With HSEsol, we obtain for neutral gallium on the indium site in InGaS$_{2}$ (P6$_{3}$mc) (32 atoms per supercell) a computed width of the largest electronic gap close to E$_{F}$ of 1.915 eV and a computed electronic gap between occupied and empty levels of 1.915 eV.

Calculations on hafnium at the zirconium position (13-fold site) in ScZr$_{2}$Fe (P4mm) (1 out of 16) with r2SCAN+SOC yield an electronic density of states near the Fermi level (within about 0.4 eV) of 0.829 states/eV per atom.

Calculations on the (110) surface of Rh$_{8}$Co (I4/mmm) (11.3 Å thick layer) with r²SCAN (remark: not the ground state) yield a work function of 4.92 eV.

Calculations on the neutral nitrogen vacancy (site 2 of 3) in Ga$_{2}$AlN$_{3}$ (P$\bar{4}$m2) (48 atoms per supercell) with r²SCAN (remark: doubtful: the moment doesn't fit the electron count, so bands are partly filled on this k-mesh) yield a computed width of the largest electronic gap close to E$_{F}$ of 1.920 eV and a computed electronic gap between occupied and empty levels of 0.000 eV. In experiments on Ga2AlN3 (alloy, P63mc), the band gap is 4.09 eV (film, photoluminescence peak).

With rVV10, we obtain for Hf5SSe8Te (Cm) an incompressibility of 34 GPa.

Calculations on Bi2O2Te (I4/mmm) with HSE06 yield a unit-cell parameter a of 3.968 Å and a c-axis lattice parameter of 12.75 Å. In the lab, Bi2O2Te (I4/mmm) shows a = 3.98, c = 12.7 Å (tetragonal layered).

Calculations on the (111) surface of tantalum dihydride (Fm$\bar{3}$m) (10.4 Å thick layer) with r²SCAN yield a specific surface energy of 1.11 J/m².

Calculations on BaSrUCoO$_{6}$ (F$\bar{4}$3m) with r²SCAN (remark: doubtful: the cell and its end members may not have kept one structure) yield a mixing energy relative to Ba$_{2}$UCoO$_{6}$ and Sr$_{2}$UCoO$_{6}$ in the Fm$\bar{3}$m structure of 4.606 meV per atom.

With r²SCAN, we obtain for Mn$_{3}$Rh$_{2}$Pt (P$\bar{3}$m1) a stiffness matrix element C13 of 116.0 GPa, a stiffness matrix element C33 of 320.7 GPa, a stiffness matrix element C44 of 76.05 GPa, a maximum atom-resolved spin moment of 3.968 μ_B, a Poisson's ratio (Hill) of 0.301 and a longitudinal wave velocity of the polycrystalline aggregate of 5.173 km/s.

Calculations on the neutral rubidium vacancy in Rb$_{2}$OsF$_{2}$Cl$_{4}$ (C2/m) (36 atoms per supercell) with r2SCAN+D3(BJ) yield a net μ$_{spin}$ per cell of 9 μ_B and a maximum atom-resolved spin moment of 1.251 μ_B.

With PBEsol, we obtain for tungsten at the platinum position in delafossite PtCoO$_{2}$ (1 out of 7) (remark: doubtful) an energy of substitution of 0.01 eV.

With PBEsol, we obtain for tin at the silicon position in dimagnesium silicate (P$\bar{3}$m1) (1 out of 6) an energy of substitution of 4.91 eV.